{"formula": "RhGe", "case": "(100)-oriented film, film thickness ~9 Å", "xc": "r2SCAN meta-GGA", "electron work function [eV]": 4.7}
{"formula": "VCrCl6", "sg": "R3, No. 146", "case": "two-dimensional structure, 1 ML", "xc": "GGA-PBE", "electron work function [eV]": 5.9}
{"formula": "ordered Hf0.5Ti0.5", "sg": "C2, No. 5", "case": "(100) surface, slab thickness = 6.6 Å", "xc": "DFT-LDA", "electron work function [eV]": 3.3}
{"formula": "SnSeTe", "sg": "P3m1, No. 156", "case": "two-dimensional structure, N = 4 layers", "xc": "PBEsol+D3(BJ)", "remark": "doubtful", "electron work function [eV]": 4.9}
{"formula": "NaScHgCd", "sg": "P4mm, No. 99", "case": "(110) surface, slab thickness = 9.8 Å", "xc": "DFT-LDA", "electron work function [eV]": 3.6}
{"formula": "VSnS2Se2", "sg": "C2/m, No. 12", "case": "two-dimensional structure, N = 2 layers", "xc": "DFT-LDA", "remark": "doubtful", "electron work function [eV]": 5.8}
{"formula": "W6C5", "sg": "C2/m, No. 12", "case": "(010) surface, slab thickness = 9.1 Å", "xc": "GGA-PBEsol", "electron work function [eV]": 4.8}
{"formula": "GeSSe", "sg": "P3m1", "case": "sheet, 3 layers", "xc": "PBEsol+D3(BJ)", "remark": "doubtful", "electron work function [eV]": 6.0}
{"formula": "FeNi4", "sg": "C2/m, No. 12", "case": "(100) surface, slab thickness = 3.6 Å", "xc": "optB88-vdW", "electron work function [eV]": 4.9, "measured": "FeNi4 (Fm-3m): work function = 5 eV"}
{"formula": "Co3Cu2", "sg": "Immm, No. 71", "case": "(001) surface, slab thickness = 6.3 Å", "xc": "r2SCAN meta-GGA", "electron work function [eV]": 4.5}
{"formula": "ordered Ta2Se0.5S0.5", "sg": "P4mm, No. 99", "case": "two-dimensional structure, N = 2 layers", "xc": "GGA-PBE", "remark": "doubtful", "electron work function [eV]": 3.7}
{"formula": "TiNbRu2", "sg": "P4/mmm, No. 123", "case": "(110) surface, slab thickness = 8.7 Å", "xc": "GGA-PBE", "electron work function [eV]": 4.4}
{"formula": "TaSi2", "sg": "I4/mmm, No. 139", "case": "(001) surface, slab thickness = 16.3 Å", "xc": "BLYP", "electron work function [eV]": 3.8, "measured": "TaSi2 (P6422): work function = 4.75 eV"}
{"formula": "TiSi", "sg": "Cmmm, No. 65", "case": "(010) surface, slab thickness = 10.3 Å", "xc": "GGA-PBE", "electron work function [eV]": 3.6}
{"formula": "FeRh", "case": "(110)-oriented film, film thickness ~10 Å", "xc": "GGA-PBE", "electron work function [eV]": 4.8}
{"formula": "ordered NiGe0.5Si0.5", "sg": "Pmn21, No. 31", "case": "(100) surface, slab thickness = 10.2 Å", "xc": "optB88-vdW", "electron work function [eV]": 4.7}
{"formula": "WSTe", "sg": "R3m", "case": "sheet, 3 layers", "xc": "GGA-PBE", "remark": "doubtful", "electron work function [eV]": 3.0}
{"formula": "rock-salt NbC", "sg": "Fm-3m, No. 225", "case": "(110) surface, slab thickness = 14.3 Å", "xc": "GGA-PBEsol", "electron work function [eV]": 4.0, "measured": "NbC (Fm-3m): work function = 3.8 eV"}
{"formula": "VS2", "sg": "P-3m1, No. 164", "case": "two-dimensional structure, N = 2 layers", "xc": "PBE+D3(BJ)", "electron work function [eV]": 5.5}
{"formula": "NiAgIn3", "sg": "P3m1, No. 156", "case": "(11-20) surface, slab thickness = 4.6 Å", "xc": "GGA-PBE", "electron work function [eV]": 4.1}
{"formula": "ordered FeS0.5Se0.5", "sg": "P4mm, No. 99", "case": "two-dimensional structure, N = 3 layers", "xc": "rev-vdW-DF2", "remark": "doubtful", "electron work function [eV]": 4.6}
{"formula": "beta-SbO2", "sg": "C2/c, No. 15", "case": "(001) surface, slab thickness = 11.8 Å", "xc": "GGA-PBEsol", "electron work function [eV]": 5.3}
{"formula": "Cr2In", "sg": "I4/mmm, No. 139", "case": "(110) surface, slab thickness = 8.5 Å", "xc": "r2SCAN+rVV10", "electron work function [eV]": 4.8}
{"formula": "Ti9Se2", "sg": "Pbam, No. 55", "case": "(010) surface, slab thickness = 15.3 Å", "xc": "GGA-PBEsol", "electron work function [eV]": 3.9}
{"formula": "NbSn2", "sg": "Fddd", "case": "(010) surface, 7.4 Å film", "xc": "r2SCAN+rVV10", "electron work function [eV]": 4.2}
{"formula": "ZrSi", "case": "(010) film, about 10 Å thick, with Hf for the outermost Zr", "xc": "revPBE", "electron work function [eV]": 3.4}
{"formula": "TiMoN", "sg": "I41md, No. 109", "case": "(110) surface, slab thickness = 5.9 Å", "xc": "vdW-DF-C09", "electron work function [eV]": 3.3}
{"formula": "Bi3SbTe6", "case": "substitutional iodine on the tellurium site (site 3 of 6) in a sheet, 1 out of 12", "xc": "GGA-PBE", "electron work function [eV]": 4.2}
{"formula": "Ta2NbN3", "sg": "Imm2", "case": "(010) surface, 9.0 Å film", "xc": "PW91", "electron work function [eV]": 4.3}
{"formula": "B2 CuZn", "case": "(110) surface, slab thickness = 6.3 Å", "xc": "PBEsol+D3(BJ)", "electron work function [eV]": 4.7}
{"formula": "MoP4", "sg": "C2/c, No. 15", "case": "(010) surface, slab thickness = 11.1 Å", "xc": "GGA-PBE", "electron work function [eV]": 3.9}
{"formula": "MnAlGe", "case": "(100)-oriented film, ca. 8 Å thick, outermost manganese exchanged for iron", "xc": "RPBE", "electron work function [eV]": 4.3}